[HSE06] Ru2Si, film with its surfaces parallel to the (010) planes, ~8 Å thick: calculated band gap = 0.00 eV
[HSE06] BaMnPF (P4/nmm), (100) surface, 5.9 Å film: calculated band gap = 0.00 eV
[HSE03] Sc3Sb2Te, (010) film, about 12 Å thick ({110} on the underlying cubic axes): calculated band gap = 0.00 eV
[HSE12s] Co2NiCu (I-4m2), (100) surface, 5.3 Å film: calculated band gap = 0.00 eV
[HSE06] Ni3C (P6_322), (11-20) slab, 11.3 Å slab: calculated band gap = 0.00 eV
[HSE06@PBE] rhombohedral InSe, two-dimensional (2D) nanosheet, 2-layer: calculated band gap = 1.71 eV [observed: InSe (gamma, layered, R3m): optical gap = 1.69 eV (few layers, 3 layers, 300 K, photoluminescence)]
[HSEsol] SrCu2Al3 (P6/mmm): calculated band gap = 0.00 eV
[EV93] Co4PtNi2 (R3m), (11-20) slab, 5.1 Å slab: calculated band gap = 0.00 eV
[HSE06] C15 NbCr2 (Fd-3m): calculated band gap = 0.00 eV
[HSE06] Mg2MnSe3 (Imm2), (100) surface, 4.2 Å film (remark: not the ground state): calculated band gap = 3.31 eV
[r²SCAN] Mg2CdZnSe4 (P3m1), (11-20) slab, 6.3 Å slab: calculated band gap = 2.75 eV
[PBEsol] Ge3Si2C (I-4m2), (100) slab, 3.7 Å thick hydrogen-passivated film: calculated band gap = 0.87 eV
[PBEsol] Ni3GeSi (P-6m2), (11-20) slab, 9.5 Å slab: calculated band gap = 0.00 eV
[HISS] KZrSe2F (P21/m), (010) surface, 5.7 Å film: calculated band gap = 1.77 eV
[PBEsol+D3] Al2Te2S3 (C2/m): calculated band gap = 0.88 eV
[PBEsol] CaIr2Sn2 (P4/nmm), (110) slab, 6.5 Å slab: calculated band gap = 0.00 eV